DFT-r2SCAN gives CPbY3 (Pm-3m) a B0 of 83 GPa.
DFT-r2SCAN gives Hf3V2Ge3 (P63/mcm) a magnetization M of 0.00 μ_B/atom.
r²SCAN+rVV10 predicts that a (10-1)-oriented S4Sn3 surface (C2/m) has a specific surface energy of 0.30 J/m².
DFT-r2SCAN predicts that Gd3InO6 (Ia-3) has a density of 7.50 g/cm³, an energy relative to competing phases of 43 meV/atom and an E_coh per atom of 6.35 eV/atom.
r²SCAN+rVV10 gives AgGaS4Zn2 (I-4) a magnetization M of 0.00 μ_B/atom.
r²SCAN+rVV10 gives Bi2InSr (P4/mmm) an E_form of -0.52 eV/atom.
DFT-r2SCAN predicts that a (20-21)-oriented low-pressure magnesium boronitride surface (remark: may be polar) has a specific surface energy of 1.37 J/m².
DFT-r2SCAN gives LuMnGe2 (Pbam) an average volume per atom of 18.0 Å^3/atom.
r²SCAN+rVV10 predicts that InNaTe2 (Ibam) (NSP calculation) has a density of 5.27 g/cm³ and an E_coh per atom of 2.93 eV/atom.
DFT-r2SCAN predicts that Co4Ge6Sc (I-42m) has an E_form of -0.24 eV/atom.
DFT-HSE06 gives O7Sc2Ti2 (C2/m) a computed VBM–CBM gap of 5.44 eV.
DFT-r2SCAN predicts that AlSc2 (P63/mmc) has a shear modulus G of 51 GPa and a Young's modulus E of 125 GPa.
AMSET (on r²SCAN's bands) gives orthorhombic silicon diarsenide a μe in the photovoltaic cell of 905.6 cm²/Vs and a hole mobility μp in the solar cell of 397.9 cm²/Vs.
r²SCAN+rVV10 predicts that Mg2P2Zn (P3m1) has a B0 of 73 GPa.
DFT-r2SCAN predicts that α-Fe6Ga5 has a density of 7.84 g/cm³, an energy relative to competing phases of 11 meV/atom, an E_coh per atom of 3.94 eV/atom and a DOS at EF of 0.41 per eV per atom.
DFT-r2SCAN gives a (102)-oriented Mn6PtRh surface (P4/mmm) a specific surface energy of 1.94 J/m².
DFT-r2SCAN gives Mn3AuN (Pm-3m) (remark: the magnetic order is undecided) a largest atom-resolved magnetic moment of 3.29 μ_B, a magnetisation μ0M of 1.97 T, an absolute DOS spin polarization at EF of 19 % and an energy of the lowest non-ferromagnetic order relative to the ferromagnetic state of 2 meV per magnetic atom.
DFT-r2SCAN gives AlGeS (Cmcm) an E_form of -0.59 eV/atom.
DFT-r2SCAN predicts that cesium ruthenate(VI) (Cs2RuO4) (Pnma) has a magnetization M of 0.00 μ_B/atom.
DFT-r2SCAN gives C15 TaV2 (Fd-3m) a computed VBM–CBM gap of 0.00 eV. Experiment gives it a band gap of 0 eV (C-15, a metal, no gap).
DFT-r2SCAN predicts that FeGeTi (P-62m) has a density of 6.93 g/cm³, an energy relative to competing phases of 17 meV/atom, an E_coh per atom of 4.91 eV/atom and a DOS at EF of 0.51 per eV per atom.
DFT-r2SCAN gives a (010)-oriented Cu2S2SeSi surface (Imm2) a specific surface energy of 0.38 J/m².
DFT-r2SCAN predicts that Ge2InLa2 (P4/mbm) has a shear modulus G of 36 GPa and a Young's modulus E of 90 GPa.
DFT-r2SCAN gives the (100) facet of stannic sulfide (SnS2) (Fd-3m) a specific surface energy of 0.39 J/m².
DFT-r2SCAN gives L21 AlAu2Sc a shear modulus G of 22 GPa and a Young's modulus E of 64 GPa.
DFT-r2SCAN gives Ca4IrO6 (R-3c) (remark: the magnetic order is undecided) a largest atom-resolved magnetic moment of 0.46 μ_B, a magnetisation μ0M of 0.08 T, an absolute DOS spin polarization at EF of 100 % and an energy of the lowest non-ferromagnetic order relative to the ferromagnetic state of 4 meV per magnetic atom. When it is measured, the ordered moment is 0.42 μB (for Ir, 4 K, neutron powder diffraction).
DFT-r2SCAN predicts that PdSnTm (P-62m) has a B0 of 108 GPa.
DFT-r2SCAN predicts that a (101)-oriented Ba2CaFO5Sb surface (I4mm) (remark: perhaps lowered by a distortion) has a specific surface energy of 1.62 J/m².
DFT-r2SCAN predicts that Li2MgHfO4 (I-4m2) has a magnetization M of 0.00 μ_B/atom.
r²SCAN+rVV10 predicts that a (110)-oriented Al3NdPt surface (I4mm) has a specific surface energy of 1.70 J/m².
DFT-PBEsol predicts that Al3MnY2 (R-3m) has an average volume per atom of 19.2 Å^3/atom.
r²SCAN+rVV10 predicts that F2O2Sr2 (C2/m) has an E_form of -3.20 eV/atom.